DFT results

With r2SCAN, we obtain for a sheet of ZrSe3 a lattice constant a of 3.779 Å, a lattice constant b of 5.485 Å, a mean distance to the nearest neighbour of 2.542 Å, a height between the outermost atoms of 6.213 Å, a shortest distance from Zr to its first shell of neighbours of 2.738 Å and a longest distance from Zr to its first shell of neighbours of 2.908 Å. Calculations on C<sub>31</sub>H<sub>19</sub>N<sub>3</sub> in #9 (pressure: 3 GPa) with rVV10 yield a lattice constant a of 16.01 Å, a lattice constant b of 13.78 Å, a lattice constant c of 8.356 Å, a density of 1.572 g/cm³, a mean distance to the nearest neighbour of 1.166 Å and a shortest distance from H to its first shell of neighbours of 1.082 Å. With r2SCAN+D3(BJ), we obtain for beta-InSe in P63/mmc a lattice constant a of 4.021 Å, a lattice constant c of 16.96 Å, a density of 5.420 g/cm³, a mean distance to the nearest neighbour of 2.644 Å, a shortest distance from In to its first shell of neighbours of 2.644 Å and a longest distance from In to its first shell of neighbours of 2.787 Å. In experiments on it, a = 4.005, c = 16.64 Å and the density is 5.55 g/cm³ (hexagonal). Calculations on C4H6N4O3S2 in P-1 (-0.5% biaxial strain in the (100) plane) with r2SCAN+D3(BJ) yield a lattice constant a of 5.265 Å, a lattice constant b of 8.771 Å, a lattice constant c of 9.187 Å, a density of 1.863 g/cm³, a mean distance to the nearest neighbour of 1.223 Å and a shortest distance from H to its first shell of neighbours of 1.021 Å. As measured, C4H6N4O3S2 (P-1) has a = 5.282, b = 8.929, c = 9.352 Å (single crystal, 100 K, single-crystal X-ray diffraction, on the paper's own axes). With r2SCAN, we obtain for TiZrCN in #160 (under uniaxial strain of -0.8% in the [1-100] direction) a lattice constant a of 3.152 Å, a lattice constant c of 15.53 Å, a density of 6.128 g/cm³, a mean distance to the nearest neighbour of 2.203 Å, a shortest distance from C to its first shell of neighbours of 2.169 Å and a longest distance from C to its first shell of neighbours of 2.285 Å. With r2SCAN, we obtain for pyrite-type GeN<sub>2</sub> a lattice constant a of 4.683 Å, a density of 6.509 g/cm³, a mean distance to the nearest neighbour of 1.641 Å, a shortest distance from N to its first shell of neighbours of 1.456 Å and a longest distance from N to its first shell of neighbours of 1.456 Å. In the lab, it shows a = 4.67 Å. Calculations on AuAg<sub>4</sub>CuSn<sub>4</sub> in #6 with PBEsol yield a lattice constant a of 5.921 Å, a lattice constant b of 4.622 Å, a lattice constant c of 7.598 Å, a density of 9.375 g/cm³, a mean distance to the nearest neighbour of 2.764 Å and a β of the conventional cell of 96.39 °. Calculations on Ir<sub>7</sub>Hg in #225 (-1% biaxial strain parallel to (111)) with r2SCAN yield a lattice constant a of 7.786 Å, a density of 21.76 g/cm³, a mean distance to the nearest neighbour of 2.737 Å, a shortest distance from Hg to its first shell of neighbours of 2.737 Å, a longest distance from Hg to its first shell of neighbours of 2.768 Å and a strain normal to the (111) plane of 0.695 %.